According to hybrid DFT (HSE06), the orthorhombic MnNiGe (010) surface (3.6 Å thick film) (remark: doubtful: it includes the strain energy of another functional's geometry) has a surface energy γ of 1.30 J m⁻². At the DFT (r2SCAN) level, Ti at the vanadium position in orthorhombic LuVO4 in Cmcm (1/6 substitution) shows a ΔE_sub of 1.44 eV. At the PET-OMAD-S (machine-learned potential) level, tetragonal Mg4ZnSn3 in P4/mmm shows a formation energy from the elements of -0.13 eV/atom. According to DFT (LDA), the orthorhombic HfPdAu2 (001) surface in Pmmn (20.0 Å thick film) has a workfunction of 4.94 eV. At the DFT (r2SCAN) level, rhombohedral Fe3PtNi4 in R-3m shows a unit-cell parameter a of 5.111 Å and a length of lattice vector c of 12.56 Å. At the DFT-PBEsol level, the monoclinic Ta3NbV (010) surface in C2/m (6.8 Å thick film) shows a workfunction of 4.80 eV. At the DFT-PBEsol level, the tetragonal CoPtNi3 (110) surface in I4mm (3.6 Å thick film) shows a nearest-neighbor distance averaged over all atoms of 2.352 Å, a height difference between the highest and lowest nuclei in the film of 1.936 Å and a minimum nearest-neighbour distance of 2.295 Å. At the DFT-PBEsol level, a neutral Al vacancy in hexagonal Ti2FeAl3 in P63/mmc (36 atoms per supercell, pure elements as reference) shows an E_form of 2.25 eV. According to DFT-PBEsol, monoclinic CsRbAgSb in P21/m has a unit-cell parameter a of 6.690 Å, a b of 6.527 Å and a length of lattice vector c of 7.317 Å. According to r2SCAN+D3(BJ), the orthorhombic GaO (010) surface in Immm (7.9 Å thick film) has an EA of 2.90 eV. At the hybrid DFT (HSE06) level, the tetragonal MgZn4Se5 (100) surface in I-4 (9.0 Å thick film) shows an ionization potential (IP) of 6.30 eV. At the DFT (r2SCAN) level, the tetragonal GeSc2Te4 (100) surface in I-4m2 (5.9 Å thick film) shows an ionization potential (IP) of 5.08 eV. At the HSEsol level, TiNiSi-type YPdAl shows a density of states within about 0.4 eV of the Fermi energy of 0.389 states/eV per atom. According to hybrid DFT (HSE06), In substituting for Cd (next to 3 S and 1 Te) in MgCd2STe2 in P3m1 (1 in 8) has a computed E_LUMO − E_HOMO of 0.000 eV. According to hybrid DFT (HSE06), the rhombohedral CaPdZnGa (11-20) surface in R3m (6.5 Å thick film) has a density of states within about 0.2 eV of the Fermi energy of 0.326 states/eV per atom. According to DFT-PBEsol, a neutral Ta vacancy (next to 5 Ta and 3 W) in monoclinic Ta3W2Mo in Pm (calculated in a cell of 36 atoms) has a density of states within about 0.4 eV of the Fermi energy of 0.747 states/eV per atom. At the PET-MAD-S 1.6 (machine-learned potential) level, orthorhombic CaZrO3 in Pnma shows an average volume per atom of 12.9 Å^3/atom. When CaZrO3 (Pnma) is measured, the volume is 12.87 Å³/atom (diffraction). According to DFT (r2SCAN), neutral antisite In on the Cu sublattice in tetragonal CuInSiSe4 in I-4 (calculated in a cell of 35 atoms) has a mean radial shift ⟨Δr⟩ of the defect's first neighbours (negative if inward) of 0.499 Å and a maximum change in position of a host atom of 0.529 Å. At the DFT-PBEsol level, the orthorhombic BeCdSe2 (100) surface in Pna21 (13.5 Å thick film) shows a surface energy γ of 0.39 J m⁻². At the DFT-PBEsol level, As at the C position in triclinic RbC2O2 in P-1 (1/12 substitution) (remark: doubtful: it relaxed to a cell whose proportions differ from the given one's by over 8%) shows a total magnetic moment per cell of 0.999 Bohr magnetons and a largest single-site spin moment (m_max) of 0.146 Bohr magnetons. According to BEEF-vdW, orthorhombic LaCo2Zn5 in Immm has a density of states within about 0.4 eV of the Fermi energy of 0.652 states/eV per atom. According to DFT-PBEsol, a neutral W vacancy in SrCa2WN4 in Pmn21 (32-atom cell) has a computed widest gap in the density of states around EF of 1.303 eV and a computed E_LUMO − E_HOMO of 1.303 eV. At the PET-OMat-S (machine-learned potential) level, neutral antisite Al on the Cu sublattice (site 2 of 2) in triclinic Ru2Cu3Al10 in P-1 (30 atoms per supercell, pure elements as reference) shows an E_form of 0.80 eV. At the DFT (r2SCAN) level, Li substituting for Cu in RuCu3Al8 in Pm-3m (1 in 6) shows a density of states within about 0.4 eV of the Fermi energy of 0.392 states/eV per atom.